cubic IrZrLiSi [F-43m] / MS2 / directional harmonic mean hole mass ⟨1/mh*⟩⁻¹ 0.668 m_e
CaInAlSe4 [I-4] / mTASK / calculated smallest valence-to-conduction band gap at the same k-point 4.295 eV
orthorhombic Sn4SiGe5 [Imm2] / GGA-PBEsol / volume per atom 27.0 Å3/atom
rhombohedral Cd5Hg3S8 [R3m] / MS-B86bl / CBM effective mass 0.08 m_e
Li2TaNbO6 [Amm2], +1% biaxial strain in the (001) plane, other dimensions held / GGA-PBEsol / calculated band gap 3.45 eV
rhombohedral V2MoC2 [R-3m] / GGA-PBEsol / ΔEf -0.34 eV per atom
4H-SiC [P63mc], -1% biaxial strain in the (10-10) plane / GFN1-xTB (tight binding) / volume per atom 11.1 Å3/atom; vs experimental value: unstrained SiC (R3m): volume = 10.33 Å³/atom (diffraction)
TiPtS2Se2 [P3m1], -3% uniaxial strain along [1-100], other dimensions held / rVV10 / lowest zone-center optical phonon frequency (negative if imaginary) 32.29 1/cm
rhombohedral ZnMg4O5 [R-3m], biaxially strained by +0.8% in the (0001) plane / r²SCAN / lattice parameter along the a axis 3.003 Å / lattice parameter c 36.33 Å / ρ 4.259 g/cm³ / mean nearest-neighbor separation 2.109 Å / shortest bond length from Mg to its first coordination sphere 2.097 Å / longest Mg bond length in the first coordination shell 2.113 Å
tetragonal SnSr4P [P4/mmm] / GGA-PBEsol (remark: without LO-TO splitting) / highest Γ-point phonon frequency 186 1/cm
orthorhombic Ga4Zn2InMgBa2 [C222], -1.5% biaxial strain parallel to (001), zero out-of-plane strain / PBEsol+D3(BJ) (remark: doubtful) / density of electronic states g(E) within roughly 0.2 eV on either side of the Fermi level 0.421 states/eV per atom
orthorhombic Zn3MgSe2Te2 [Amm2] / r²SCAN / CBM effective mass 0.14 m_e